First-principles data

WC gives 6H-SiC (started as P63mc (form 1)) (remark: doubtful: it includes the strain energy of another functional's geometry) an energy of formation of -0.26 eV per atom. When SiC (P63mc) is measured, the formation enthalpy is -65.2 kJ/mol (6H, 298 K).

GGA-PBEsol predicts that Nb2TiVO8 in Pmmm (+3% biaxial strain in the (001) plane, other dimensions held) has a net moment of 0.17 μB per atom.

rVV10 gives PbBr2 in R-3m a calculated smallest direct gap of 2.267 eV. When PbBr2 (Pnma) is measured, the optical gap is 3.93 eV (8 K, two-photon excitation spectroscopy).

SevenNet-l3i5 (machine-learned potential) gives SnSi5C6 in Cm a lowest optical phonon at the zone centre (negative if imaginary) of 129.4 cm⁻¹.

HSEsol predicts that BiSbSe3 in R3m has a calculated band gap of 0.34 eV.

GGA-PBE gives MnFe2PdNi8 in P4mm (+0.75% uniaxial strain along [001]) a lattice constant a of 3.596 Å, a lattice constant c of 10.81 Å, a density of 8.818 g/cm³, a mean distance to the nearest neighbour of 2.516 Å, a shortest distance from Pd to its first shell of neighbours of 2.543 Å and a longest distance from Pd to its first shell of neighbours of 2.603 Å.

MACE-MPA-0 (machine-learned potential) predicts that TiCrC2 in R-3m (+1% uniaxial strain along [11-20]) has an energy relative to the unstrained cell of 0.987 meV/atom and a uniaxial stress, positive in tension of 3.544 GPa.

GGA-PBEsol gives a freestanding sheet of TiSe2 (-3% biaxial strain in its plane) a lowest optical phonon at the zone centre (negative if imaginary) of 136.3 cm⁻¹.

B3LYP predicts that Hf2SnSiO8 in I-4m2 has a calculated smallest direct gap of 5.622 eV.

r²SCAN predicts that Sn2ZrTiO6 in Pmm2 has a volume of 13.8 Å³ per atom.

r²SCAN predicts that YB6 in Pm-3m (remark: without LO-TO splitting) has a top optical phonon of 1346 cm⁻¹.

PBE+D3(BJ) predicts that CdSnO3 in R32 has a calculated smallest direct gap of 0.419 eV. Experimentally, CdSnO3 (Pnma) has an optical gap of 3.0 eV (at an unstated temperature).